DFT results

When Au(111) (7.1 Å slab) is calculated with WC (remark: doubtful: it includes the strain energy of another functional's geometry), the surface formation energy is 1.0 J m-2. In experiments on Au (fcc, Fm-3m), the mean surface energy is 1.4 J/m² (solid surface tension).
When AlInMgO4 (R3m) is calculated with SevenNet-l3i5 (machine-learned potential), the lowest zone-centre optic mode frequency (negative when imaginary) is 115.4 cm^-1.
We ran PBE on carbon on the nitrogen site (CN) (site 1 of 2) in β-N4Si3 (P63/m) (1 of 24 replaced) and found that its unit-cell edge length a is 7.707 Å, its cell length c is 2.922 Å, its average bond length at the dopant site (3 nearest neighbors) is 1.819 Å and its per-atom volume change ΔV/V_0 is 0.954 %.
We ran PBEsol on palladium on the gold site (PdAu) in Ag3Au (P63/mmc) (1 of 6 replaced) and found that its unit-cell edge length a is 5.707 Å, its cell length c is 4.709 Å, its average bond length at the dopant site (12 nearest neighbors) is 2.847 Å and its per-atom volume change ΔV/V_0 is -0.664 %.
When PdSe2 (Pa-3) is calculated with r2SCAN, the average volume per atom is 20 Å3/atom. In the lab, PdSe2 (Pbca) shows a volume of 21.20 Å³/atom (diffraction).
We ran PBE on the (110) surface of MoRu (Pm-3m) (13.2 Å film) and found that its work function is 4.7 eV.
We ran PBEsol on W(111) (4.6 Å slab) and found that its surface formation energy is 3.9 J m-2. Experiment gives W (Im-3m) a mean surface energy of 2.8 J/m² (solid-vapor surface).
We ran WC on Al2Ni (P-3m1) and found that its DOS near E_F (about ±0.4 eV) is 0.444 states/eV per atom.
We ran PET-OMAD-S (machine-learned potential) on CsGaSe3(010) (P21/c) (19.2 Å slab) and found that its surface formation energy is 0.1 J m-2.
When zinc-blende CdS(110) (18.5 Å slab) is calculated with HSE06@PBE, the electron affinity is 4.4 eV. As measured, CdS (P63mc) has an electron affinity of 4.8 eV (single crystal, photoemission).
We ran LAK on P substituting for S (4-fold site) in Co9S8 (I4/mmm) (1 in 16) (remark: doubtful: it includes the strain energy of another functional's geometry) and found that its energy of substitution is 0.7 eV.
We ran PBEsol on Au substituting for Ni in Ni (Fm-3m) (1 in 27) and found that its DOS near E_F (about ±0.4 eV) is 1.534 states/eV per atom, its spin polarization near the Fermi level is -64.26 % and its highest spin magnetic moment among all atomic sites is 0.626 μ_B.